- AlBSb2 in R3m: MACE-MPA-0 (machine-learned potential) (remark: without LO-TO splitting) highest phonon wavenumber at q = 0 (without LO–TO splitting) 458 1/cm
- K3LaI6 in Fm-3m: SevenNet-0 (machine-learned potential) (remark: without LO-TO splitting) highest phonon wavenumber at q = 0 (without LO–TO splitting) 128 1/cm
- TaNbCN in Pm: r²SCAN V/N 13.6 Å3/atom
- BiSb in P2/c, +1% biaxial strain in the (001) plane, other dimensions held: GGA-PBEsol elastic strain energy 2.336 meV atom⁻¹, average in-plane stress (tensile positive) 1.127 GPa
- Hf4Zr3Mn in Pmm2, +2.25% shear strain between [001] and [010]: BLYP electronic density of states near the Fermi level (within about 0.2 eV) 1.007 states/eV per atom, spin polarisation of the electronic states near the Fermi level 6.64 %, highest spin magnetic moment among all atomic sites 3.284 Bohr magnetons
- HfGeN2 in P4/mmm: LDA formation enthalpy -0.84 eV/atom
- MgMnTe2 in P-3m1: PET-OMat-S (machine-learned potential) (remark: not the ground state) isotropic shear modulus μ (Hill approximation) 20.18 GPa, aggregate Young's modulus Y (VRH) 52.97 GPa, elastic stiffness coefficient c11 76.86 GPa, elastic stiffness coefficient c12 34.25 GPa, elastic stiffness coefficient c13 30.66 GPa, elastic stiffness coefficient c33 78.63 GPa
- MgCdW2O8 in P2: RPBE (remark: doubtful) direction-averaged hole mass mh (harmonic mean) 2.469 m_e
- zeta-dimanganese nitride: PW91 electronic density of states near the Fermi level (within about 0.4 eV) 0.896 states/eV per atom, spin polarisation of the electronic states near the Fermi level 5.53 %, highest spin magnetic moment among all atomic sites 1.940 Bohr magnetons [experiment: ordered moment = 1.4 μB (ξ-Fe2N type, for Mn, 230 K, neutron diffraction)]
- orthorhombic platinum silicide, [100] axis strained uniaxially by +1%: GGA-PBE V/N 15.4 Å3/atom [experiment: unstrained PtSi (Pnma): volume = 14.95 Å³/atom (diffraction)]
- MnFe in P4/mmm: GGA-PBE (remark: doubtful) formation enthalpy 0.09 eV/atom
- Heusler LiAg2In, [111] axis strained uniaxially by +2%: r²SCAN V/N 17.9 Å3/atom [experiment: unstrained LiAg2In (Fm-3m): volume = 17.72 Å³/atom (diffraction)]
- La3PbC in Pm-3m: GGA-PBE V/N 29.3 Å3/atom
- CSi7 in Cm: AM05 electronic density of states near the Fermi level (within about 0.2 eV) 0.102 states/eV per atom
- Sn3Si4C3Ge4 in R3m, at 4 gigapascals: r2SCAN+rVV10 unit cell dimension a 3.238 Å, c lattice constant 79.99 Å, mass density 5.451 g cm⁻³, average distance from each atom to its closest neighbor 2.189 Å, minimum first-shell distance around Ge 2.325 Å, longest center-to-vertex distance in the Ge coordination polyhedron 2.660 Å
- Sc2In in P63/mmc: r²SCAN electronic density of states near the Fermi level (within about 0.2 eV) 1.240 states/eV per atom